Calculated properties

FeRuSi4 (No. 51), 2/2 SL | rMS-RPBEl | reflectance at 589 nm: 42.49 % | refractive index at 589 nm: 3.989 | extinction coefficient at 589 nm: 1.690 | refractive index at 193 nm: 2.534 | extinction coefficient at 193 nm: 3.087
AuCuInNi (No. 131) | MACE-MPA-0 (machine-learned potential) | bulk modulus: 131 GPa
BiISe (No. 186) | LDA | calculated band gap: 1.41 eV; vs observed: BiISe (Pnma): band gap 1.31 eV (single crystal, optical measurement)
Ga3Mg2Rh2 (No. 12) | PBEsol | formation energy: -0.54 eV per atom
AgBaPdSb2 (No. 129) | LDA | density of states within about 0.4 eV of the Fermi level: 0.360 states/eV per atom
MoP (P-6m2) | r2SCAN | volume: 14.4 Å³ per atom; vs observed: volume 14.35 Å³/atom (diffraction)
LaCuAuGaGe (Imm2), 1 + 1 superlattice | MS2 | density of states within about 0.4 eV of the Fermi level: 0.364 states/eV per atom
Hf2Rh3RuZr2 (No. 8), 2/2 SL | r2SCAN | mean distance from Zr to its 5 nearest neighbours: 2.755 Å | mean distance from Hf to its 5 nearest neighbours: 2.742 Å
ordered Sn0.125Ge0.125Si0.75 (No. 17), 2/2 SL | GFN1-xTB (tight binding) | volume: 23.3 Å³ per atom
Ge4La2NiPt (No. 38), 1/1 SL | PBEsol | volume: 19.7 Å³ per atom
SbSnTi4 (No. 187), 1/1 SL | AM05 | calculated band gap: 0.00 eV
Ga2Pt4VZr (No. 164), 2/2 SL | PET-OMat-S (machine-learned potential) | formation energy: -0.70 eV per atom